DFT results

HSE06 gives Mg2Pb3S3Se2 in R-3m ((10-10) biaxial strain, ε = +1%) a cell volume per atom of 24.3 A^3/atom.
PBEsol gives the cobalt nickel boride CoNiB2 in Amm2 a K_0 of 304 GPa.
PET-OMat-S (machine-learned potential) gives AgTlGeSe4 in I-4 (remark: without LO-TO splitting) a highest-frequency Γ mode without LO–TO splitting of 254 1/cm.
HSE06 predicts that the lanthanum silver cadmium antimonide LaAgCdSb2 in P3m1 has a cell volume per atom of 28.7 A^3/atom.
B1WC gives CsRbK2I4 in P2/m (at 4 GPa) a calculated E_g^dir of 5.213 eV.
AM05 gives RbBrF in I4/mmm a hole effective mass m_h* harmonically averaged over directions of 2.301 mₑ.
PBEsol predicts that the rubidium aluminum molybdenum oxide RbAlMo2O8 in P-3m1 has an ε(0) of 6.7.
r2SCAN gives ordered Hg0.5Zn0.5S0.5Se0.5 in P3m1 ((0001) biaxial strain, ε = +3%) (remark: doubtful: two programs disagree under PBEsol) a mean phonon thermal conductivity κ_ph at a temperature of 300 K of 1.031 W m-1 K-1, a lattice contribution to the thermal conductivity normal to the c axis at 300 K of 1.119 W m-1 K-1 and an isotopically pure lattice thermal conductivity κ_pure at 300 K, averaged over x, y and z of 1.034 W m-1 K-1.
HSE12 gives the francium rubidium bismuth fluoride Fr2RbBiF6 in Fm-3m a Poisson's ratio (Voigt–Reuss–Hill average) of 0.331.
PBEsol predicts that Mg6S2Te3Se in P1 has a softest optical mode frequency at q = 0 (negative if unstable) of 43.71 1/cm.
r2SCAN+D3(BJ)-ATM gives ordered Mg0.5Cd0.25Zn0.25Se0.25S0.75 in Pm a CBM effective mass of 0.22 mₑ.
r2SCAN predicts that SrPtO3 in P6322 has a cell volume per atom of 15.4 A^3/atom.
MS1 gives the sodium indium gallium fluoride NaIn2GaF6 in Fm-3m a ΔE_f of -2.24 eV atom⁻¹.
SCAN+rVV10 gives In2PbCl2Br2 in C2/m a CBM effective mass of 0.58 mₑ.
evGW@r2SCAN gives Rb2CuAuC4 in Pmmm a calculated bandgap of 3.86 eV.
r2SCAN+SOC gives the Mg-Au-Cu compound Mg2AuCu in Fm-3m a ΔE_f of -0.36 eV atom⁻¹.
AM05+SOC predicts that the Fe-Rh-In compound FeRh2In in R-3m (remark: not the ground state) has a total magnetic moment per atom of 0.00 μB per atom.
r2SCAN+rVV10 predicts that 3R-MoS2 has a softest optical mode frequency at q = 0 (negative if unstable) of 287.6 1/cm, a mean phonon thermal conductivity κ_ph at a temperature of 300 K of 67.55 W m-1 K-1, a lattice contribution to the thermal conductivity normal to the c axis at 300 K of 99.78 W m-1 K-1, a κ_ph ∥ c at 300 K of 3.089 W m-1 K-1 and an isotopically pure lattice thermal conductivity κ_pure at 300 K, averaged over x, y and z of 80.02 W m-1 K-1. As measured, MoS2 (P63/mmc) has a thermal conductivity of 50 W/(m K) (multilayer, approximate), a thermal conductivity of 105 W/(m K) (in the basal plane, 295 K, beam-offset time-domain thermoreflectance) and a thermal conductivity of 4.75 W/(m K) (along c, 295 K, time-domain thermoreflectance).
r2SCAN+D3(BJ) predicts that Al4NAs3 in Amm2 has a cell volume per atom of 18.9 A^3/atom.
r2SCAN predicts that the sodium lithium thallium iodide Na2LiTlI4 in Cmmm ((010) biaxial strain, ε = -0.5%) has a strain energy E_s of 0.208 meV/atom and an average in-plane normal stress (+ tensile, − compressive) of -0.196 GPa.
SevenNet-0 (machine-learned potential) predicts that CdNiC2O6 in R-3 has a softest optical mode frequency at q = 0 (negative if unstable) of 119.6 1/cm.
r2SCAN predicts that the Zr-Cu-Ga-Al compound ZrCuGaAl in Pmmm has a cell volume per atom of 16.1 A^3/atom.
PBEsol predicts that the Rh-Sn compound RhSn2 in I4/mcm has a lattice constant a of 6.402 Å, a c-axis lattice parameter of 5.673 Å, a crystal density of 9.723 g/cm³ and an average nearest-neighbour interatomic distance of 2.786 Å. Experiment gives RhSn2 (I4/mcm) a = 6.398, c = 5.643 Å (CuAl2 type (C16), high-temperature modification, X-ray diffraction). Experiment gives RhSn2 (CoGe2 type) a density of 9.39 g/cm³ (low-temperature form).
vdW-DF-cx predicts that the Ti-Ir-Zn compound Ti4IrZn3 in P4/mmm has a calculated bandgap of 0.00 eV.